DFT results

Q: What does r2SCAN give for the nickel palladium fluoride NiPdF4 [P21/c, #14]?
A: The largest atomic moment is 1.70 μB, the magnetisation is 0.00 T and the lead of parallel spins over the best other order is -41 meV per magnetic atom.

Task: estimate the r2SCAN result for the strontium chromium oxide SrCrO2 [Cmcm, #63].
Answer: largest atomic moment 2.76 μB, magnetisation 0.00 T and lead of parallel spins over the best other order -247 meV per magnetic atom

Q: What does r2SCAN+U give for ordered RaW0.5Mo0.5O3 [I4/mmm, #139]?
A: The largest atomic moment is 1.69 μB, the magnetisation is 0.00 T and the lead of parallel spins over the best other order is -130 meV per magnetic atom.

Task: estimate the r2SCAN+rVV10 result for 2H-GdI2.
Answer: largest atomic moment 7.41 μB, magnetisation 0.00 T and lead of parallel spins over the best other order 0.0 meV per magnetic atom
Measurements on GdI2 (P63/mmc) find a saturation moment per atom of 2.44 μB (bulk).

Task: estimate the PBEsol result for Ti3HgN [Pm-3m] (remark: the magnetic order is undecided).
Answer: largest atomic moment 0.14 μB, magnetisation 0.11 T, size of the spin polarisation at Fermi level 8 % and lead of parallel spins over the best other order 1 meV per magnetic atom

Q: What does r2SCAN give for the gadolinium bismuth fluoride GdBiF6 [Amm2, #38] (remark: the magnetic order is undecided)?
A: The largest atomic moment is 6.89 μB, the magnetisation is 0.78 T and the lead of parallel spins over the best other order is 0.0 meV per magnetic atom.

Q: What does PBE give for the potassium gadolinium telluride KGdTe4 [P4/nbm, #125]?
A: The largest atomic moment is 6.93 μB, the magnetisation is 0.00 T and the lead of parallel spins over the best other order is -6 meV per magnetic atom.

Q: What does r2SCAN+U give for the iron titanium oxide Fe3Ti4O13 [Cm, #8]?
A: The largest atomic moment is 3.84 μB, the magnetisation is 0.25 T, the size of the spin polarisation at Fermi level is 73 % and the lead of parallel spins over the best other order is -11 meV per magnetic atom.

Task: estimate the r2SCAN+U result for the sodium magnesium iron fluoride NaMgFeF6 [Imma, #74].
Answer: largest atomic moment 4.08 μB, magnetisation 0.00 T and lead of parallel spins over the best other order -39 meV per magnetic atom

Q: What does r2SCAN give for the cesium niobium oxide CsNb3O6 [P-62m, #189]?
A: The largest atomic moment is 0.16 μB, the magnetisation is 0.08 T, the size of the spin polarisation at Fermi level is 82 % and the lead of parallel spins over the best other order is 11 meV per magnetic atom.

Q: What does r2SCAN give for Na2Fe(SO4)2 [C2]?
A: The largest atomic moment is 3.49 μB, the magnetisation is 0.00 T and the lead of parallel spins over the best other order is -3 meV per magnetic atom.

Q: What does r2SCAN give for the Mn-Co-Ga compound Mn5CoGa2 [Amm2, #38]?
A: The largest atomic moment is 3.80 μB, the magnetisation is 1.25 T, the size of the spin polarisation at Fermi level is 11 % and the lead of parallel spins over the best other order is -48 meV per magnetic atom.

Q: What does r2SCAN give for the La-Pb compound La3Pb [Pm-3m, #221]?
A: The largest atomic moment is 0.24 μB, the magnetisation is 0.10 T, the size of the spin polarisation at Fermi level is 15 % and the lead of parallel spins over the best other order is 3 meV per magnetic atom.

Task: estimate the r2SCAN result for LaMnAsSe [Pmmn, #59].
Answer: largest atomic moment 3.98 μB, magnetisation 0.00 T and lead of parallel spins over the best other order -405 meV per magnetic atom

Task: estimate the r2SCAN result for the potassium nickel oxide K3NiO3 [C2/m, #12].
Answer: largest atomic moment 1.78 μB, magnetisation 0.00 T and lead of parallel spins over the best other order -3 meV per magnetic atom

Task: estimate the r2SCAN+U result for Ni6MnO7 [R-3].
Answer: largest atomic moment 4.18 μB, magnetisation 0.00 T and lead of parallel spins over the best other order -98 meV per magnetic atom

Q: What does r2SCAN+rVV10 give for KCuBr2Cl [I4/mcm] (remark: the magnetic order is undecided)?
A: The largest atomic moment is 0.25 μB, the magnetisation is 0.00 T, the size of the spin polarisation at Fermi level is 0.0 % and the lead of parallel spins over the best other order is -2.2 meV per magnetic atom.

Q: What does r2SCAN give for the iron rhodium boride Fe3RhB2 [Fmm2, #42]?
A: The largest atomic moment is 2.73 μB, the magnetisation is 1.59 T, the size of the spin polarisation at Fermi level is 50 % and the lead of parallel spins over the best other order is 99 meV per magnetic atom.

Q: What does r2SCAN give for the Ti-Ni-Cu compound TiNi2Cu [P4/mmm, #123]?
A: The largest atomic moment is 0.20 μB, the magnetisation is 0.18 T, the size of the spin polarisation at Fermi level is 55 % and the lead of parallel spins over the best other order is 5.2 meV per magnetic atom.

Task: estimate the r2SCAN result for BaNi(CO3)2 [R-3c, #167].
Answer: largest atomic moment 1.69 μB, magnetisation 0.00 T and lead of parallel spins over the best other order -4.1 meV per magnetic atom

Task: estimate the r2SCAN+U result for the potassium nickel fluoride K3NiF6 [I4/mmm, #139] (remark: the magnetic order is undecided).
Answer: largest atomic moment 0.89 μB, magnetisation 0.07 T and lead of parallel spins over the best other order 0.0 meV per magnetic atom

Task: estimate the r2SCAN result for the Y-Co-Ga compound YCoGa2 [Cmcm, #63].
Answer: largest atomic moment 0.91 μB, magnetisation 0.00 T, size of the spin polarisation at Fermi level 0.0 % and lead of parallel spins over the best other order -14 meV per magnetic atom

Q: What does PBE give for the erbium titanium germanide ErTiGe [P4/nmm, #129] (remark: 4f moments left out)?
A: The largest atomic moment is 0.23 μB, the magnetisation is 0.03 T, the size of the spin polarisation at Fermi level is 25 % and the lead of parallel spins over the best other order is 1 meV per magnetic atom.
When ErTiGe (P4/nmm) is measured, the ordered moment is 8.6 μB (for Er, give or take 0.2, at 2 K, by neutron diffraction, on a powder) and the saturation moment per atom is 2.767 μB (polycrystal, in a saturating field, 2 K, magnetisation isotherm up to 7 T).

Task: estimate the r2SCAN result for Mn3Fe3SiP2 [P-6, #174].
Answer: largest atomic moment 3.11 μB, magnetisation 1.51 T, size of the spin polarisation at Fermi level 45 % and lead of parallel spins over the best other order 70 meV per magnetic atom